DFT results

formula & space group & case & theory & remark & result & experiment \\
\hline
monoclinic As₂B₃GaSb₂ & Cm, no. 8 & +2% uniaxial strain along [010] & LC-ωPBE & - & calculated VBM–CBM gap 5.22 eV & - \\
orthorhombic NbO₄Ru & Cmmm, no. 65 & - & hybrid DFT (HSE06) & doubtful: the cells may be in different spin or electronic states, so their differences needn't come from the stated change & minimum optical phonon frequency ω_min at the Γ point (imaginary modes negative) -141.6 cm^-1 & - \\
Co2NiSi3P6 & C2 & at 8 GPa & r²SCAN+rVV10 & - & DOS near EF (about ±0.4 eV) 0.421 states/eV per atom & - \\
Y4As3S & Cmmm & - & hybrid DFT (HSE06) & - & mean atomic volume 23.6 Å^3/atom & - \\
NiAs-type iron monotelluride & - & - & DFT (r2SCAN) & doubtful & mean atomic volume 19.9 Å^3/atom & volume 17.67 Å³/atom (diffraction) \\
orthorhombic S₃Ta₆Te & Amm2, no. 38 & - & rVV10 & - & B0 64 GPa & - \\
hexagonal BCNa & P6₃/mmc, no. 194 & - & r²SCANh & - & calculated direct gap Eg,dir 1.985 eV & - \\
tetragonal Al₂Co & P4/mmm, no. 123 & - & DFT (r2SCAN) & - & mass density 4.274 g cm⁻³; average nearest-neighbor distance 2.429 angstrom; a-axis length 4.085 angstrom; unit-cell edge length c 2.628 angstrom; average distance from the Al site to its 5 nearest neighbors 2.469 angstrom & - \\
zinc-blende ZnSe & - & - & DFT (PBEsol) & - & mean atomic volume 22.3 Å^3/atom & volume 22.76 Å³/atom (diffraction) \\
tetragonal CoPt₄ & I4/mmm, no. 139 & - & DFT (PBEsol) & - & mean atomic volume 14.2 Å^3/atom & - \\
monoclinic AlLiO₈Te₂ & C2/m, no. 12 & on the lattice of LiAlSe2O8 & DFT (r2SCAN) & - & average nearest-neighbor distance 1.820 angstrom; average distance from the Te site to its 4 nearest neighbors 1.812 angstrom & - \\
W2Co6Al3Cu & I4mm & - & EAM (force field) & - & Voigt–Reuss–Hill shear modulus 39.69 GPa; polycrystalline Young's modulus (Hill) 106.1 GPa; maximum zone-centre phonon frequency ω_max of the modelled cell 310.0 cm^-1; ν_VRH 0.337; polycrystalline P-wave velocity 4.256 km/s; polycrystalline shear wave velocity 2.111 km/s & - \\
rhombohedral BBr₂Cd₂O₃Rb & R32, no. 155 & - & DFT (PBEsol) & - & mean atomic volume 26.8 Å^3/atom & - \\
orthorhombic Ca₄NPTe & Cmcm, no. 63 & - & DFT (PBEsol) & doubtful & mean electronic dielectric constant ε∞ 8.054; directionally averaged long-wavelength refractive index 2.838 & - \\
cubic AgNb₆Ta & Pm3̄, no. 200 & - & DFT (PBEsol) & - & Voigt–Reuss–Hill shear modulus 56.89 GPa; polycrystalline Young's modulus (Hill) 154.8 GPa; C11 275.7 GPa; C12 139.0 GPa; C44 50.29 GPa; ν_VRH 0.360 & - \\
Mg3Cd2HgSe6 & P3m1 & - & DFT (PBEsol) & - & hole effective mass (harmonic mean over directions) 0.251 m0; Voigt–Reuss–Hill shear modulus 14.38 GPa; polycrystalline Young's modulus (Hill) 39.33 GPa; C11 70.58 GPa; C12 42.89 GPa & - \\